DFT results

When UCa<sub>4</sub>K<sub>2</sub>Si<sub>4</sub>O<sub>16</sub> (P-1) is calculated with HSE, the calculated least direct gap is 4.01 eV, the calculated band gap with spin-orbit coupling is 3.90 eV and the calculated least direct gap with spin-orbit coupling is 3.90 eV. We ran HSE on WTlSbO<sub>6</sub> (Ima2) and found that its calculated least direct gap is 4.37 eV, its calculated band gap with spin-orbit coupling is 4.16 eV and its calculated least direct gap with spin-orbit coupling is 4.31 eV. We ran HSE on C12H28Cl2CuN4O2 (P-1) and found that its calculated least direct gap is 3.17 eV. We ran HSE on NpNaRb<sub>2</sub>F<sub>6</sub> (P-1) and found that its calculated least direct gap is 2.69 eV. We ran HSE on InSr<sub>2</sub>KBr<sub>6</sub> (R3) and found that its calculated least direct gap is 4.27 eV and its calculated band gap with spin-orbit coupling is 4.24 eV. We ran r²SCAN on LiNbO3-type ZnPbO<sub>3</sub> and found that its calculated least direct gap is 0.22 eV and its calculated band gap with spin-orbit coupling is 0.22 eV. When HgInBF4 (C2/m) is calculated with HSE, the calculated least direct gap is 1.08 eV, the calculated band gap with spin-orbit coupling is 0.93 eV and the calculated least direct gap with spin-orbit coupling is 1.02 eV. When YCeCs<sub>2</sub>Se<sub>4</sub> (P-3m1) is calculated with HSE, the calculated least direct gap is 2.92 eV. We ran HSE on Eu<sub>5</sub>Si<sub>3</sub>O<sub>12</sub>F (P-1) and found that its calculated least direct gap is 0.10 eV. When CaLa2MnO6 (R-3) is calculated with HSE, the calculated least direct gap is 4.27 eV. When pyrochlore neodymium ruthenate is calculated with HSE (remark: 4f levels left out), the calculated least direct gap is 1.71 eV. Measurements on InSb (zincblende, F-43m) find a band gap of 0.17 eV (300 K). When wurtzite indium(III) antimonide (P6<sub>3</sub>mc) is calculated with GW (G₀W₀@HSE06), the calculated least direct gap is 0.39 eV, the quasiparticle weight at valence top is 0.75 and the quasiparticle weight at conduction bottom is 0.76. When Ga<sub>2</sub>AgNaS<sub>4</sub> (I-4) is calculated with HSE, the calculated least direct gap is 2.94 eV and the calculated band gap with spin-orbit coupling is 2.92 eV. We ran HSE on C<sub>6</sub>H<sub>8</sub>CdI<sub>2</sub>N<sub>4</sub> (C2/c) and found that its calculated least direct gap is 4.59 eV, its calculated band gap with spin-orbit coupling is 4.35 eV and its calculated least direct gap with spin-orbit coupling is 4.51 eV. When USrRbCl<sub>6</sub> (P-31c) is calculated with HSE, the calculated least direct gap is 3.30 eV. We ran HSE on PaSc<sub>2</sub>K<sub>2</sub>Se<sub>6</sub> (C2/m) and found that its calculated least direct gap is 1.84 eV. When C<sub>6</sub>H<sub>2</sub>O<sub>2</sub>Br<sub>4</sub> (P2<sub>1</sub>/c) is calculated with HSE, the calculated least direct gap is 3.85 eV and the calculated band gap with spin-orbit coupling is 3.65 eV. When MnPd2O6 (Pnnm) is calculated with HSE, the calculated least direct gap is 1.34 eV. When Ba3Bi2Se6 (C2/m) is calculated with HSE, the calculated least direct gap is 1.27 eV, the calculated band gap with spin-orbit coupling is 0.87 eV and the calculated least direct gap with spin-orbit coupling is 0.91 eV. When LiSr3BiO6 (C2/c) is calculated with HSE, the calculated least direct gap is 3.93 eV, the calculated band gap with spin-orbit coupling is 3.71 eV and the calculated least direct gap with spin-orbit coupling is 3.96 eV. We ran r²SCAN+rVV10 on YNa<sub>2</sub>KBr<sub>6</sub> (R3) and found that its calculated least direct gap is 5.01 eV. As measured, AlSnO4B (Pnma) has a band gap of 3.73 eV (powder, UV/Vis diffuse reflectance) and a band gap of 3.69 eV (powder, UV/Vis diffuse reflectance). When AlSnO<sub>4</sub>B (Pnma) is calculated with r²SCAN, the calculated least direct gap is 3.13 eV and the calculated band gap with spin-orbit coupling is 3.11 eV. We ran HSE on C14H18N2Ni2O14 (P-1) and found that its calculated least direct gap is 4.04 eV. We ran HSE on Ag<sub>2</sub>ZrB<sub>2</sub>O<sub>6</sub> (C2/m) and found that its calculated least direct gap is 3.16 eV and its calculated band gap with spin-orbit coupling is 2.93 eV.